## MgBi2O6 (space group P42/mnm), In substituting for Mg, 12.5% In
r2SCAN meta-GGA results
unit-cell parameter a: 4.859 angstrom
length of lattice vector c: 9.826 angstrom
average nearest-neighbor distance at the 6-coordinate dopant site: 2.142 angstrom
change in cell volume per atom: 1.349 %

## ScPS4 (scandium thiophosphate), scandium-site lead (PbSc) in a sheet, 1/6 substitution
HSE06 hybrid DFT results
conduction band minimum below the vacuum level: 6.19 eV

## Nb3Te2 (niobium telluride) (space group I4/mmm), neutral niobium on the tellurium site (NbTe), 25-atom host supercell
vdW-DF-cx results
mean density of states in a window of roughly ±0.4 eV centred on E_F: 0.670 states/eV per atom

## Sn6GeO8 (space group P63mc), neutral germanium self-interstitial (Ge_i), 30-atom host supercell
TASK results
theoretical maximum gap around the Fermi energy: 2.015 eV
theoretical gap between the highest occupied and lowest unoccupied levels: 0.000 eV

## intermetallic Ca4MgAg3 (space group P4/mmm), neutral vacant silver site (VAg) (site 3 of 3), 32-atom host supercell
r2SCAN meta-GGA results
average nearest-neighbor outward relaxation at the defect site: 0.016 angstrom
maximum host-atom displacement Δr_max: 0.016 angstrom

## InGa5N3PAs2 (space group Cm)
HSE06 hybrid DFT results
theoretical electronic band gap: 0.00 eV

## MgBe2P2 (space group P-3m1)
r2SCAN meta-GGA results
unit-cell parameter a: 3.644 angstrom
length of lattice vector c: 6.203 angstrom
observed: a = 3.65, c = 6.222 Å (Guinier X-ray powder diffraction)

## intermetallic Ti2Al (space group P-62m), neutral titanium on the aluminum site (TiAl), 36-atom host supercell
SG4 results
mean density of states in a window of roughly ±0.4 eV centred on E_F: 0.871 states/eV per atom

## LaCoN3 (lanthanum cobalt nitride) (space group C2/m), (010) surface plane, 8.0 Å thick layer
GGA-PBEsol results
E_surf: 0.82 J/m^2

## (110)-oriented intermetallic GdCu surface (space group Pm-3m), 12.2 Å thick layer
r2SCAN meta-GGA results
remark: doubtful
net magnetic moment μ: 3.80 μB per atom

## Ca2TaPt3Si4 (calcium tantalum platinum silicide) (space group P-4m2), neutral vacant tantalum site (VTa), 40-atom host supercell
GGA-PBEsol results
mean density of states in a window of roughly ±0.4 eV centred on E_F: 0.444 states/eV per atom

## Na2InGaSe4 (space group I-4), (100) surface, 13.4 Å film
r2SCAN meta-GGA results
valence band maximum below the vacuum level: 5.84 eV

## LaZnF5 (lanthanum zinc fluoride) (space group C2/c), neutral vacant zinc site (VZn), pure-element reservoirs, 28-atom supercell
GGA-PBEsol results
defect formation energy: 8.32 eV

## intermetallic SrRu2IrGa4 (space group R-3m), neutral vacant gallium site (VGa) (4-fold site), pure-element reservoirs, 32-atom supercell
r2SCAN+SOC results
remark: doubtful: it includes the strain energy of another functional's geometry
defect formation energy: 2.30 eV

## (100)-oriented intermetallic Hf4Rh3Zn surface (space group I4/mmm), 11.6 Å thick layer
HSE06 hybrid DFT results
theoretical electronic band gap: 0.00 eV

## ordered Hg0.25Zn0.75Te (space group Pm), neutral vacant tellurium site (VTe) (site 4 of 4), pure-element reservoirs, 32-atom supercell
GAM results
remark: doubtful: it includes the strain energy of another functional's geometry
defect formation energy: 0.47 eV

## Y2Se3 (diyttrium triselenide) (space group C2/c), (010) surface plane, 18.0 Å thick layer
SevenNet-0+D3(BJ) (machine-learned potential) results
E_surf: 0.66 J/m^2

## InMnI3 (indium manganese iodide) (space group C2/m), (001) surface plane, 10.6 Å thick layer
GGA-PBEsol results
remark: not the ground state
maximum local spin moment: 4.322 Bohr magnetons

## (001)-oriented CrB-type strontium monogermanide surface, 10.3 Å thick layer
r2SCAN meta-GGA results
mean nearest-neighbor separation: 2.910 angstrom
extent of the slab's atomic coordinates along the surface normal: 8.894 angstrom
shortest interatomic contact: 2.511 angstrom

## NbMoSe3Te (space group Pmn21), two-dimensional (2D) nanosheet, layer number N = 1
rVV10 results
remark: doubtful
work function Φ: 5.52 eV

## CoPO4 (cobalt(III) phosphate) (space group Pnma), cobalt-site nickel (NiCo), dopant: Ni, 12.5%
HSE06 hybrid DFT results
remark: not the ground state; doubtful: two programs disagree under PBEsol
total magnetic moment per cell: 29 Bohr magnetons

## ordered CdGa4P4Se0.5S0.5 (space group Pm)
GAM results
remark: doubtful: it includes the strain energy of another functional's geometry
E_mix (ref. CdGa4P4S and CdGa4P4Se, both R3m): 0.353 meV/atom

## CaLa3Te4 (calcium lanthanum telluride) (space group Cmmm), neutral vacant tellurium site (VTe) (next to 2 Ca and 4 La), 32-atom host supercell
r2SCAN meta-GGA results
mean density of states in a window of roughly ±0.4 eV centred on E_F: 0.630 states/eV per atom

## RhNiSi4 (space group R-3m)
r2SCAN meta-GGA results
mean density of states in a window of roughly ±0.2 eV centred on E_F: 0.170 states/eV per atom